DFT results

DFT-LDA predicts that Ga3PAs2 in I-4m2 has an atomic volume of 21.3 A^3/atom.
Experimentally, unstrained LiAg (Pm-3m) has a volume of 15.90 Å³/atom (diffraction). GGA-PBEsol gives CsCl-type LiAg in Pm-3m, No. 221 (-1% uniaxial strain along [110]) an atomic volume of 15.0 A^3/atom.
Measurements on NaIn (Fd-3m) find a volume of 24.63 Å³/atom (diffraction). PBE+D3(BJ) predicts that B32 NaIn has an atomic volume of 24.2 A^3/atom.
Experiment gives MgB2SnO6 (R-3) a volume of 9.55 Å³/atom (diffraction). SevenNet-l3i5 (machine-learned potential) gives MgB2SnO6 in R-3, No. 148 an atomic volume of 10.0 A^3/atom.
PET-OMAD-S (machine-learned potential) gives HgCdSeTe in Pmm2 an atomic volume of 31.4 A^3/atom.
GGA-PBEsol predicts that Pd3Au in I4/mmm has an atomic volume of 15.1 A^3/atom.
GGA-PBE gives CoCuSi2 in Pmn21, No. 31 an atomic volume of 12.6 A^3/atom.
SevenNet-0 (machine-learned potential) gives HfTi2Nb2N5 in R3m, No. 160 an atomic volume of 10.6 A^3/atom.